Task: estimate the r2SCAN meta-GGA result for Au2In (I4/mmm).
Answer: formation energy from the elements -0.2 eV atom⁻¹

Q: What does r2SCAN meta-GGA give for Ca2MnIr3 (R-3m)?
A: The formation energy from the elements is -0.5 eV atom⁻¹.

Task: estimate the r2SCAN meta-GGA result for LiHfO(PO4) (C2/c).
Answer: formation energy from the elements -3.0 eV atom⁻¹

Task: estimate the r2SCAN meta-GGA result for EuNi2GeSi (I4mm).
Answer: formation energy from the elements -0.6 eV atom⁻¹

Task: estimate the r2SCAN meta-GGA result for PbMnIn4S8 (R3m).
Answer: formation energy from the elements -0.7 eV atom⁻¹

Task: estimate the r2SCAN meta-GGA result for LaZn2 (Imma).
Answer: formation energy from the elements -0.4 eV atom⁻¹
In the lab, it shows a formation enthalpy of -101.1 kJ/mol, or -0.3493 eV/atom (powder, 298 K, solution calorimetry in liquid tin).

Q: What does r2SCAN meta-GGA give for La4Au2N (Cmce)?
A: The formation energy from the elements is -1.0 eV atom⁻¹.

Q: What does r2SCAN meta-GGA give for SrRhPt2Ga4 (R-3m)?
A: The formation energy from the elements is -0.7 eV atom⁻¹.

Q: What does r²SCAN+U give for NaPu(PO4)2 (C2/m)?
A: The formation energy from the elements is -2.6 eV atom⁻¹.

Task: estimate the r2SCAN meta-GGA result for Th4Pd10In21 (C2/m).
Answer: formation energy from the elements -0.6 eV atom⁻¹

Task: estimate the r²SCAN+rVV10 result for TlCrGeSe3 (P2_1/m).
Answer: formation energy from the elements -0.6 eV atom⁻¹

Q: What does r2SCAN meta-GGA give for ZrTiIr (Pnma)?
A: The formation energy from the elements is -0.8 eV atom⁻¹.